Calculated properties

Crystal & Symmetry & System & observed & Theory & Remark & Result \\
\hline
LiTi$_{63}$ & Fmm2, #42 & - & - & r²SCAN & - & average volume per atom 17.3 Å³ per atom \\
KInAl2Te4 & I422 & - & - & r²SCAN & - & average volume per atom 31.8 Å³ per atom \\
AlGa$_3$O$_6$ & R$\bar{3}$, #148 & - & Al0.5Ga1.5O3 (alloy, monoclinic beta, C2/m): band gap 5.15 eV (film, XPS energy loss onset) & G₀W₀@r2SCAN & - & theoretical G0W0 band gap 6.17 eV \\
HgO$_2$Pb(0001) surface & R$\bar{3}$m, #166 & against: Si & - & band alignment (HSE06, as a correction to r2SCAN+rVV10) & a learned potential puts a cut that couldn't be used 0.32 J/m² lower; the crystal distorts in a learned potential & CBO with respect to Si (HSE06) 1.81 eV; HSE06 valence band offset E$_v$(Si) − E$_v$(material) -0.92 eV; minimum band offset relative to silicon (HSE06) -0.92 eV \\
rocksalt magnesia & - & - & band gap 8.0 eV (probably optical gap), density 3.6 g/cm³ (periclase, specific gravity) & r2SCAN0 & - & theoretical direct band gap 8.11 eV; calculated density 3.68 g/cc; decomposition energy (negative if stable) -1614 meV per atom \\
osmium disilicide & Cmce, #64 & - & - & r2SCAN+rVV10 & - & elongation of the equilibrium morphology 1.03; flatness of the Wulff construction 1.05; fraction of the Wulff shape covered by the predominant {hkl} family 46 %; area-weighted mean surface energy from the Wulff construction 2.061 J/m2; E$_{form}$ (5 nm NP) -0.233 eV per atom; ECS sphericity 0.89 \\
Bi$_8$O$_{48}$SnSr$_{16}$Y$_7$ & P$\bar{1}$, #2 & - & - & r2SCANh & - & theoretical electronic band gap 0.00 eV \\
Au8Sn3 & C2/m & - & - & r2SCAN+rVV10 & with most of the surface rearranged & elongation of the equilibrium morphology 1.11; flatness of the Wulff construction 1.12; fraction of the Wulff shape covered by the predominant {hkl} family 20 %; area-weighted mean surface energy from the Wulff construction 0.808 J/m2; E$_{form}$ (5 nm NP) 0.109 eV per atom; ECS sphericity 0.94 \\
MgNa$_6$O$_{24}$P$_4$Si$_2$Ti$_3$ & P1, #1 & - & - & r²SCAN & - & bulk elastic modulus 99 GPa \\
Cd$_5$S$_4$Te & Cm, #8 & - & CdS0.8Te0.2 (alloy): optical gap 2.0 eV (film, direct allowed transition, Tauc plot) & DD-RSH-CAM & - & bandgap calculated with the DD-RSH-CAM functional 1.69 eV \\
Cd$_2$Li$_2$O$_3$ & R$\bar{3}$m, #166 & - & - & the RPA on the rivals' mixture (on r2SCAN's orbitals) & - & energy above the mixture of competing phases (RPA) -1 meV per atom \\
LiC6O5N2H5 & P21/m & - & - & G₀W₀@r2SCAN & - & theoretical G0W0 band gap 5.49 eV \\
L21 AlMnPd$_2$ & - & neutral point defect Va$_{Mn}$, Mn-rich & - & r²SCAN & - & formation energy E$_f$ 1.34 eV \\
L12 MnPt$_3$ & - & - & volume 14.80 Å³/atom (diffraction) & r²SCAN & - & average volume per atom 14.9 Å³ per atom \\
Ca$_2$Ir$_3$Ni & R$\bar{3}$m, #166 & - & - & r²SCAN & - & average volume per atom 17.0 Å³ per atom \\
MgSe$_3$Zn$_2$ & Cc, #9 & - & - & QSGW & - & theoretical electronic band gap 3.87 eV \\
SbTi$_8$(2$\bar{1}$$\bar{1}$3) surface & R$\bar{3}$, #148 & - & - & r²SCAN & - & work function φ 3.91 eV \\
PdF2-type magnesium fluoride & - & - & MgF2 (P42/mnm): band gap 12.2 eV & HSE06 & - & theoretical direct band gap 9.47 eV \\
Fe3CoGa & Cm & (001) surface & - & r²SCAN & - & surface energy 2.08 J/m2 \\
Hf$_2$Ni$_2$Pd & I4/mmm, #139 & - & - & r²SCAN & - & ΔH$_f$ -0.53 eV per atom \\
β-Ga2O3 & C2/m & (010) surface & Ga2O3 (C2/m): electron affinity 4 eV (approximate) & r2SCAN+rVV10 & - & semilocal ionization energy 7.52 eV; CBM depth below vacuum (semi-local functional) 4.47 eV \\
GeMgNiO$_4$ & Imma, #74 & - & - & r2SCAN+U & - & largest atom-resolved magnetic moment 1.69 μB; μ$_{0M}$ 0.00 T; energy change from FM to the most stable non-FM ordering -8 meV per magnetic atom \\
Cd$_2$Hg$_2$MgTe$_5$ & I$\bar{4}$m2, #119 & - & - & r2SCAN+rVV10 & - & theoretical electronic band gap 0.66 eV \\
In$_2$PSb & I$\bar{4}$2d, #122 & - & - & DD-r2SCANH with spin-orbit coupling & - & DD-r2SCANH minimum direct gap minus fundamental gap 0.00 eV \\